DFT results

compound  space group  system  measured  functional  remark  result
MgPb3I8  P2/m  free-standing 2D crystal, 1 layer  -  PBE+D3(BJ)  -  heat of formation -0.96 eV/atom
Ge2CO2  I-4m2  -  -  MACE-MPA-0+D3(BJ) (machine-learned potential)  -  mean atomic volume 12.4 Å^3/atom
pyrite FeS2  Pa-3  (001) surface, 7.9 Å film  -  DFT-LDA  doubtful  ionisation energy 5.16 eV
GeS2  P4_2/nmc  -  GeS2 (I-42d): volume 22.88 Å³/atom (diffraction)  PBE+D3(BJ)  -  mean atomic volume 21.9 Å^3/atom
hcp Cu  P63/mmc  (10-10) surface, 6.6 Å film  Cu (Fm-3m): work function 4.7 eV (approximate value, photoelectric)  DFT-LDA  -  workfunction 4.98 eV
wurtzite CdO  P63mc  (10-10) surface, 12.4 Å film  -  GGA-PBE  -  ionisation energy 5.46 eV
Pt3Se5S  R3  free-standing 2D crystal, 1 layer  -  PBE+D3(BJ)  -  mean NN distance 2.468 Å; thickness t measured between outermost atomic centres 2.681 Å; unit-cell edge length a 6.364 Å
ordered Cd0.5Hg0.5S  P3m1  -  -  PET-OMat-S+D3(BJ) (machine-learned potential)  -  heat of formation -0.44 eV/atom
ZnGeN2(11-20) slab  R3m  6.4 Å film  -  GGA-PBEsol  -  ionisation energy 5.65 eV
GaSe  -  Si incorporated on the Ga sublattice in a sheet, under +2% of biaxial strain in its plane, 1 in 18  -  GGA-PBE  doubtful: it includes the strain energy of another functional's geometry  substitution energy E_sub 1.72 eV
W2MoGe2Si4(0 1 0) slab  Imm2  9.8 Å film  -  GGA-PBE  -  surface formation energy 2.17 J/m^2
ordered Sn0.5Si0.5O2(1 0 0) slab  C2  9.9 Å film  -  GGA-PBE  -  mean NN distance 1.740 Å; extent of the slab's atomic coordinates along the surface normal 9.226 Å; minimum interatomic distance 1.590 Å
ordered GeS0.5Se0.5  -  neutral missing Ge atom (next to 2 S and 1 Se) in a sheet, 32-atom cell  -  GGA-PBE  -  workfunction 5.01 eV
TiTaAl2  Pmmm  -  -  GGA-PBEsol  -  frequency of the lowest Γ-point optical mode (negative values denote imaginary frequencies) 92.16 cm⁻¹
B1 HfN(0 0 1) slab  -  6.7 Å film  -  BLYP  doubtful: it includes the strain energy of another functional's geometry  surface formation energy 1.10 J/m^2
ordered WGe0.5Si1.5(0 1 0) slab  Amm2  4.6 Å film  -  GGA-PBEsol  -  workfunction 4.67 eV
ZrHf2GeO8  Pmm2  -  -  GGA-PBEsol  -  directional harmonic mean hole mass ⟨1/mh*⟩⁻¹ 3.007 m_e
MoO3  P6/mmm  -  MoO3 (Pnma): volume 12.68 Å³/atom (293 K, diffraction)  PET-OMAD-S (machine-learned potential)  -  mean atomic volume 14.9 Å^3/atom
TiMoAl6  C2/m  neutral missing Al atom (next to 8 Al, 3 Mo and 1 Ti), 24-atom cell  -  r²SCAN  -  mean outward displacement of first-shell atoms from the defect site -0.050 Å; largest host-atom relaxation distance 0.206 Å
ordered SnSe0.5Te0.5  R-3m  -  -  GGA-PBE  doubtful: it includes the strain energy of another functional's geometry  heat of formation -0.32 eV/atom
MgZn5S2Se3Te  Pm  -  -  MACE-MPA-0 (machine-learned potential)  -  heat of formation -0.76 eV/atom
TaNbP2O10  P4mm  neutral Ta-on-P antisite, 28-atom cell, from the pure elements  -  SevenNet-l3i5 (machine-learned potential)  -  formation energy -0.64 eV
MnCuAl4  I422  neutral Al-on-Cu antisite, 24-atom cell  -  GGA-PBE  -  mean outward displacement of first-shell atoms from the defect site 0.062 Å; largest host-atom relaxation distance 0.150 Å
Sc4Au4Sn3Ge  P-43m  -  -  GGA-PBEsol  -  VRH shear modulus G 48.71 GPa; polycrystalline Young's modulus (Hill) 126.2 GPa; max. Γ phonon freq. (computed cell) 243.2 cm⁻¹; ScAuSn–ScAuGe mixing energy (F-43m endmembers as reference) 9.252 meV per atom; VRH Poisson's ratio 0.295; longitudinal wave velocity of the polycrystalline aggregate 4.321 km/s
NbSnS3Se  Cm  -  -  r²SCAN+D3(BJ)  -  unit-cell edge length a 13.41 Å; lattice parameter b 3.595 Å; cell length c 13.13 Å; density 4.641 g cm⁻³; mean NN distance 2.476 Å; angle β between the conventional lattice vectors a and c 119.1 °
C15 Laves phase BaPd2  Fd-3m  neutral O interstitial, 24-atom cell, Ba-rich  -  r²SCAN+rVV10  doubtful: it includes the strain energy of another functional's geometry  formation energy -1.24 eV
ordered Hf0.75Zr0.25O2  Pmm2  neutral missing Hf atom (site 1 of 2), 24-atom cell  -  GGA-PBE  doubtful: the moment doesn't fit the electron count, so bands are partly filled on this k-mesh  net μ_spin per cell 3.079 μB; highest spin magnetic moment among all atomic sites 0.640 μB
CaBrCl  P2/m  (110) surface, 3.5 Å film  -  r²SCAN  -  CBM depth below vacuum 1.95 eV
Mn2Au5  C2/m  -  -  GGA-PBEsol  -  unit-cell edge length a 9.155 Å; lattice parameter b 3.867 Å; cell length c 6.528 Å; density 15.85 g cm⁻³; mean NN distance 2.787 Å; angle β between the conventional lattice vectors a and c 96.89 °
SrAl4(1 0 0) slab  I4/mmm  6.6 Å film  SrAl4 (body-centred tetragonal, I4/mmm): work function 3.05 eV (film, (001) face, UPS secondary electron cutoff)  DFT-LDA  -  workfunction 4.06 eV
W2Mo2Se7Te  Pm  -  -  MACE-MPA-0+D3(BJ) (machine-learned potential)  without LO-TO splitting  maximum zone-center phonon frequency (no LO-TO splitting) 312 cm⁻¹
SnCdTe2  R-3m  (11-20) surface, 4.5 Å film  -  MACE-MPA-0 (machine-learned potential)  -  surface formation energy 0.09 J/m^2